Computed values

| Crystal | Space group | System | Theory | Remark | Result | measured |
|---|---|---|---|---|---|---|
| Ag2RhSr4 (110) | C2/m, No. 12 | 8.8-Å-thick slab | r²SCAN | - | surface formation energy 0.62 J/m^2 | - |
| sphalerite-type cadmium(II) selenide | - | - | SevenNet-0 (machine-learned potential) | - | volume per atom 30.0 Å3/atom | CdSe (P63mc): volume = 28.05 Å³/atom (diffraction) |
| BaSc4Al5 | P4/mmm | (101) surface, 13.6 Å film | HSE03 | - | DOS within ~0.2 eV of E_F 0.526 states/eV per atom | - |
| Al2Cu3Pd4 (10-10) | P-3m1, No. 164 | 10.9-Å-thick slab | EAM (force field) | - | surface formation energy 1.51 J/m^2 | - |
| Ge4Ta3Zr2 (010) | P2_1/c, No. 14 | 3.5-Å-thick slab | BEEF-vdW | - | E_vac − E_F 4.27 eV | - |
| MoO6Sr3 | R-3, No. 148 | La-for-Sr substitution, sublattice concentration 1/12 | PBEsol | - | total spin magnetic moment of the cell 0.999 Bohr magnetons; largest local magnetic moment (spin contribution) 0.175 Bohr magnetons | - |
| AuCsSe3 (010) | C2/c, No. 15 | 13.1-Å-thick slab | HSE06 | - | calculated bandgap energy 2.34 eV | - |
| Ba3SiO | Pnma | neutral Cu interstitial, 40-atom cell | vdW-DF-C09 | - | calculated max. energy gap near E_F 0.219 eV; calculated E_LUMO − E_HOMO 0.000 eV | undoped Ba3SiO (orthorhombic inverse perovskite, Pnma): band gap = 0.62 eV (ceramic, 300 K, diffuse reflectance) |
| Al2CaTe4 | Cccm, No. 66 | - | HSE06 | - | calculated max. energy gap near E_F 2.106 eV; calculated E_LUMO − E_HOMO 2.106 eV | - |
| L12 FePd3 | - | - | HSE06 | - | DOS within ~0.4 eV of E_F 0.359 states/eV per atom; spin polarization around the Fermi energy -36.08 %; largest local magnetic moment (spin contribution) 3.819 Bohr magnetons | ordered moment = 3.1 μB (Cu3Au type, for Fe, atomically ordered, neutron diffraction) |
| Br6Pb6SSe2 | C2/m, No. 12 | - | MVS | - | calculated bandgap energy 1.88 eV | - |
| Cd3AsCl2Br | Pm | S substituting for Cl (2-fold site), 1 in 8 | r²SCAN | doubtful | total spin magnetic moment of the cell 0.333 Bohr magnetons; largest local magnetic moment (spin contribution) 0.052 Bohr magnetons | - |
| CaGaGePd2 | P4/nmm, No. 129 | neutral Ge antisite on the Pd site (4-fold site), vs. pure elements, 30 atoms/cell | r²SCAN | - | formation energy E_f 1.07 eV | - |
| AlInLa | Pnma, No. 62 | neutral Al monovacancy, supercell of 24 atoms | PBEsol | - | DOS within ~0.4 eV of E_F 0.740 states/eV per atom | - |
| Al5GaP6 | P-4m2, No. 115 | neutral Ga antisite on the Al site (site 3 of 3), supercell of 48 atoms | HSE06 | - | calculated max. energy gap near E_F 2.275 eV; calculated E_LUMO − E_HOMO 2.275 eV | - |
| As2GaIn5Sb4 | C2, No. 5 | - | BEEF-vdW | doubtful: it includes the strain energy of another functional's geometry | heat of formation -0.12 eV/atom | - |
| BiCO3 | - | neutral C monovacancy in a sheet, supercell of 40 atoms | mTASK | - | total spin magnetic moment of the cell 4 Bohr magnetons; largest local magnetic moment (spin contribution) 0.767 Bohr magnetons | - |
| B2Mo2V (101) | P4/mbm, No. 127 | 9.6-Å-thick slab | HSE06 | - | E_vac − E_F 3.84 eV | - |
| Bi2O2Sr2Te3 | C2/m, No. 12 | - | PBEsol | - | heat of formation -1.39 eV/atom | - |
| CoFeSb2Ti2 | R3m, No. 160 | neutral Sb monovacancy (next to 1 Co and 3 Fe), supercell of 24 atoms | GAM | doubtful | spin polarization around the Fermi energy -55.72 %; total spin magnetic moment of the cell 3.012 Bohr magnetons; largest local magnetic moment (spin contribution) 2.268 Bohr magnetons | - |
| Ba2InO6Os | Fm-3m, No. 225 | K-for-Ba substitution, sublattice concentration 1/6 | r²SCAN | not the ground state | calculated max. energy gap near E_F 0.776 eV; calculated E_LUMO − E_HOMO 0.000 eV | - |
| B8Mo2ReW | Pm, No. 6 | - | RPA@r2SCAN | - | heat of formation -0.33 eV/atom | - |
| tetragonal double perovskite strontium zinc tungstate (100) | - | 11.1-Å-thick slab | r²SCAN | - | EA 3.05 eV | - |
| Al5InP3Sb3 | P3m1, No. 156 | neutral P antisite on the Al site (site 4 of 5), supercell of 48 atoms | r²SCAN | - | calculated E_LUMO − E_HOMO 0.000 eV | - |
| Pd8Te (110) | I4/mmm, No. 139 | 11.7-Å-thick slab | HISS | - | calculated bandgap energy 0.00 eV | - |
| Sr3Al2O6 (tristrontium aluminate) | I4/mmm, No. 139 | (101) slab, 3.7-Å-thick slab | PBEsol | - | EA 2.22 eV | - |
| Ag2Ti | P6/mmm, No. 191 | Cd-for-Ag substitution, sublattice concentration 1/18 | HSE06 | doubtful: the cells may differ in a second way, such as a distortion that only some of them made, so their differences needn't come from the stated change | DOS within ~0.4 eV of E_F 0.560 states/eV per atom | - |
| CoIn | P6/mmm, No. 191 | Mg-for-In substitution (site 2 of 2), sublattice concentration 1/18 | PBEsol | - | ΔE_sub 0.18 eV | - |
| Ba2O8SrV2 | R-3m, No. 166 | - | RS-DDH | - | calculated max. energy gap near E_F 6.186 eV; calculated E_LUMO − E_HOMO 6.186 eV | - |
| Fr2ScInCl6 | Fm-3m | - | HSE06 | - | calculated bandgap energy 3.94 eV | - |
| TaRh2Ga | P4/mmm | (110) surface, 4.1 Å film | r2SCAN+SOC | - | DOS within ~0.2 eV of E_F 0.680 states/eV per atom | - |
| MgO6V2Zr | R3, No. 146 | Sn-for-vanadium substitution (site 1 of 2), sublattice concentration 1/8 | r²SCAN | - | calculated max. energy gap near E_F 0.584 eV; calculated E_LUMO − E_HOMO 0.211 eV | - |